| Crystal | Symmetry | Case | Method | Remark | Result | expt. |
|---|---|---|---|---|---|---|
| B5N4As | Imm2, #44 | - | vdW-DF2 | - | density of states within about 0.4 eV of the Fermi level 0.009 states/eV per atom | - |
| NbTe5 | Cmcm, #63 | Sb atom occupying a Nb lattice site (SbNb), 1 in every 6 substituted | TM | - | density of states within about 0.4 eV of the Fermi level 0.407 states/eV per atom | - |
| hexagonal C40 TiSi2 | - | - | r²SCAN-L | doubtful: it includes the strain energy of another functional's geometry | energy of formation -0.4 eV per atom | TiSi2 (Fddd): formation enthalpy -171 kJ/mol, or -0.591 eV/atom (solute-solvent drop calorimetry) |
| Sc2ZrCoCu2Al3 | Amm2 | - | HSE06 hybrid DFT | - | theoretical band gap 0.0 eV | - |
| Zr3Al2(100) surface | P42/mnm, #136 | 7.6 Å thick film | HSE06 hybrid DFT | - | theoretical band gap 0.0 eV | bulk Zr3Al2 (P42/mnm): band gap 0 eV (metallic, no gap) |
| Y2NiGe(010) surface | P21/m, #11 | 4.1 Å thick film | r2SCAN meta-GGA | - | mean distance to the nearest neighbour 2.524 Å; distance between the film's outermost nuclei 2.077 Å; shortest distance between two atoms 2.495 Å | - |
| Rb3K2CuAsP | R3m, #160 | - | r2SCAN meta-GGA | - | bulk modulus 20 GPa | - |
| La2Y2BiSb | Imma | - | optB88-vdW | doubtful: it includes the strain energy of another functional's geometry | energy of mixing from LaYBi and LaYSb in the P4/nmm structure 2.337 meV/atom | - |
| tetragonal FeSi2 | - | Ru atom occupying a Si lattice site (RuSi), 1 in every 16 substituted | optB88-vdW | - | substitution energy 0.7 eV | - |
| AgIn8 | I4/mmm | (100) surface, 19.6 Å film | DFT-LDA | - | theoretical band gap 0.0 eV | - |
| NiAsO4 | I41md, #109 | - | HISS | - | theoretical band gap 2.0 eV | - |
| Mg5Cu(10-10) surface | P-62m, #189 | 4.6 Å thick film | HSE06 hybrid DFT | - | theoretical band gap 0.0 eV | - |
| Mn8Co | I4/mmm, #139 | - | MACE-MPA-0 (machine-learned potential) | not the ground state | energy of formation 0.0 eV per atom | - |
| ScCr2AlO6 | R3, #146 | neutral Sc vacancy (VSc), supercell of 40 atoms | r2SCAN meta-GGA | - | theoretical widest gap near the Fermi level 1.473 eV; theoretical gap between filled and empty levels 0.330 eV | - |
| MoPt2Si3 | Pmc21, #26 | Ir atom occupying a Pt lattice site (IrPt) (10-fold site), 1 in every 8 substituted | optB88-vdW | - | density of states within about 0.4 eV of the Fermi level 0.203 states/eV per atom | - |
| InNiGe | F-43m, #216 | - | r2SCAN meta-GGA | - | density of states within about 0.4 eV of the Fermi level 0.368 states/eV per atom | - |